We ran WC on hexagonal CaSb in P6_3/mmc, #194 (+3% biaxial strain in the (0001) plane) (remark: doubtful: the k-mesh, or the interpolation on it, may be too coarse) and found that its volume is 33.1 Å^3/atom.
When rhombohedral KCN in R3m, #160 (at 20 GPa) is calculated with BLYP, the volume is 13.7 Å^3/atom.
We ran PET-OMat-S (machine-learned potential) on orthorhombic PtCuAl in Imma, #74 (at 5 GPa) and found that its volume is 13.4 Å^3/atom.
When zircon-type YbAsO4 (-3% uniaxial strain along [001]) is calculated with PBEsol, the volume is 12.4 Å^3/atom. When unstrained YbAsO4 (I41/amd) is measured, the volume is 12.64 Å³/atom (293 K, diffraction).
When monoclinic Y6As2Sb3Bi in C2/m, #12 is calculated with PBEsol, the volume is 27.2 Å^3/atom.
We ran HISS on HfCoGa5 in P4/mmm and found that its volume is 15.5 Å^3/atom.
When cubic Al3S4 in Fd-3m, #227 is calculated with r2SCAN+D4, the volume is 17.7 Å^3/atom.
We ran PBEsol on tetragonal Sc5Ag4Al in P4/mmm, #123 and found that its volume is 19.3 Å^3/atom.
When tetragonal Ta4Nb3W in P4/mmm, #123 (-0.8% uniaxial strain along [100]) is calculated with PBEsol, the volume is 17.3 Å^3/atom.
We ran r2SCAN on orthorhombic MnZnF4 in Pnc2, #30 (remark: not the ground state) and found that its volume is 12.1 Å^3/atom.
When tetragonal Ta2Au3 in I4/mmm, #139 (+1% uniaxial strain along [100]) is calculated with r2SCAN, the volume is 17.5 Å^3/atom.
We ran PBEsol on tetragonal FeCo2Ir2ZnGa2 in P4mm, #99 and found that its volume is 12.4 Å^3/atom.